| Formula | Symmetry | System | Theory | Remark | Volume [A^3/atom] | lab value |
|---|---|---|---|---|---|---|
| ordered Cs0.5K0.5InF3 | R3, rhombohedral | +0.8% (10-10) biaxial strain | PBEsol | - | 20 | - |
| TlYbBr3 | Pm-3m, cubic | - | r2SCAN | doubtful: two programs disagree under PBEsol | 35 | - |
| InGa3Al3As7 | R3m, rhombohedral | -0.75% (0001) biaxial strain | r2SCAN | - | 23 | - |
| TiPdNi4 | F-43m, cubic | - | EAM (force field) | - | 13 | - |
| Sr4Au3Sb | I4/mmm, tetragonal | - | PET-OMAD-S (machine-learned potential) | - | 28 | - |
| Rh5Ag | Cmmm | - | SevenNet-0 (machine-learned potential) | - | 15 | - |
| NaVBr6 | F-43m, cubic | - | LDA+U | - | 29 | - |
| BaMoH6 | R-3m, rhombohedral | - | r2SCAN | doubtful: it relaxed to a cell whose proportions differ from the given one's by over 8% | 12 | - |
| LaMnSi2 | Cmcm, orthorhombic | - | SevenNet-0 (machine-learned potential) | - | 19 | volume = 18.86 Å³/atom (293 K, diffraction) |
| Ru3RhCo6 | P3m1, trigonal | uniaxial [1-100] strain of +3% | PBEsol | - | 12 | - |
| Co4Cu3Ni | Immm, orthorhombic | - | r2SCAN | - | 11 | - |
| C7H7BrN2S | P-1, triclinic | P = 1 GPa | r²SCAN+D3(BJ) | - | 11 | C7H7BrN2S (P-1) at ambient pressure: volume = 11.90 Å³/atom (100 K, diffraction) |
| ordered Hg0.25Zn0.75S0.5Se0.5 | R3m, rhombohedral | +1% (0001) biaxial strain | Stillinger-Weber (force field) | - | 23 | - |
| Pd4Ag5 | Immm, orthorhombic | +3% (100) biaxial strain | HSE06 | - | 17 | - |
| Ti2MoGe6 | C222, orthorhombic | -0.5% (001) biaxial strain | LDA | - | 15 | - |
| Pt2Ge2TeSe | P21 | - | HSE06 | - | 19 | - |
| RbPbP | P63mc, hexagonal | - | r2SCAN | - | 34 | - |
| Ag7Cu | R-3m | - | GFN1-xTB (tight binding) | - | 18 | - |
| AgSb2Br12 | P-1, triclinic | - | rVV10 | - | 31 | - |
| CuGaO2 | Pna21, orthorhombic | -2.4% (010) biaxial strain | HSE06 | - | 12 | unstrained CuGaO2 (Pna21): volume = 11.90 Å³/atom (293 K, diffraction) |
| C7H5IO2 | P21, monoclinic | P = 3 GPa | HSE06+D3(BJ) | - | 10 | C7H5IO2 (P21) at ambient pressure: volume = 11.98 Å³/atom (153 K, diffraction) |
| Ta2Ni3 | P4/nmm, tetragonal | -1% (001) biaxial strain | EAM (force field) | doubtful: it relaxed to a cell whose proportions differ from the given one's by over 8% | 13 | - |
| C4H10 | P21/c | - | rVV10 | - | 7 | - |
| ordered Cd0.125Hg0.375Zn0.5Se | P3m1, trigonal | - | MACE-MPA-0 (machine-learned potential) | - | 27 | - |